α-GeTe (R3m) by r2SCAN meta-GGA → elastic shear modulus 24 GPa, Young's modulus 57 GPa; vs experiment: shear modulus = 23.4 GPa (ultrasonic pulse-echo time of flight), Young's modulus = 50.9 GPa (resonant ultrasound spectroscopy at room temperature)
Ni5Na4O10 (#2) by r2SCAN+U → mass density 4.70 g cm⁻³, energy above the convex hull of competing phases 0 meV per atom
Ga2SiTe (P-4m2) by HSE06 hybrid DFT → volume 25.9 A^3/atom
Co3CaSi2 (#74) by r2SCAN+DMFT at 600 K with a fixed double counting → magnetic-ion character at the poorer band edge in DMFT, set to 0 if gapless or if a wide band determines the gap 0.00 %
Ga7Fe9O24 (#1) by r2SCAN meta-GGA → elastic shear modulus 75 GPa, Young's modulus 198 GPa
L10 GaMn by r2SCAN meta-GGA → formation energy -0.24 eV per atom
ZnMg2As2 (#156) by DD-RSH-CAM with spin-orbit coupling → calculated DD-RSH-CAM direct–fundamental gap difference Eg,dir − Eg 0.38 eV
tetragonal GeS2 (I-42d) by r2SCAN+rVV10 → incompressibility 27 GPa; vs experiment: GeS2 (amorphous): bulk modulus = 13.5 GPa
Al3Y5C4 (#12) by r2SCAN meta-GGA → volume 18.4 A^3/atom
(111) Ga9Ru5Sm2 surface (#139) by r2SCAN meta-GGA → surface energy per unit area 1.65 J/m^2
MnFeGe2 (P21) by r2SCAN meta-GGA → mass density 7.78 g cm⁻³, energy above the convex hull of competing phases 136 meV per atom, E_coh per atom 3.89 eV per atom, N(EF) 0.45 per eV per atom
Rh3Co2La2B4 (#69) by r2SCAN meta-GGA → mass density 8.50 g cm⁻³, energy above the convex hull of competing phases 11 meV per atom, E_coh per atom 5.91 eV per atom, N(EF) 0.37 per eV per atom